Computed values

crystal  space group  system  theory  remark  result  experiment
VO2  Pca21  -  r2SCAN+U  -  mean atomic volume 9.8 Å3/atom  VO2 (P21/c): volume = 9.84 Å³/atom (diffraction)
SrRuO3  C2221  (Ru_Sr + Sr_Ru) defect complex, charge: 0  r²SCAN  ends as another defect, in which an exchanged atom lies far from the site that it was given  formation energy of a close antisite pair 4.51 eV  -
zinc-blende CdTe  -  F_{i} diffusion, q=-1  HSE06  this method missed its lab check  barrier to long-range migration in 3D 0.90 eV  -
CoFeO(PO4)  Pnma  (010) face, top layer half a layer of Co, then O, from the bulk band edges  HSE06  -  E_vac − E_VBM 7.42 eV  -
Te2SO7  Pmn21  H interstitial  r2SCAN+rVV10 with HSE06 band edges  The perfect crystal gains by a distortion that a defect or a carrier set off in another calculation, so it is probably unstable at 0 K, and these numbers are for the undistorted form  transition level ε(+/-) measured from the VBM 2.99 eV; transition level ε(+/-) measured down from the CBM 1.46 eV  -
Sr2V2O7  C2/m  self-trapped electron polaron  r²SCAN  -  polaron self-trapping energy 0.61 eV; depth of the level below the bottom of the conduction band 1.47 eV; lattice distortion energy 0.86 eV; activation energy for hopping 0.25 eV  -
α-quartz SiO2  -  C at the O position adjacent to an O vacancy defect  r²SCAN  C_O–v_O(-2) has rearranged away from the named sites  association energy (C_{O}^{2-} + v_{O}^{0} ⇌ (C_{O}-v_{O})^{2-}, isolated defects minus complex) 1.16 eV  -
LaNiRuB2(001) slab  I-4m2  top layer B, then NiRu  r²SCAN  -  electron work function 5.38 eV  -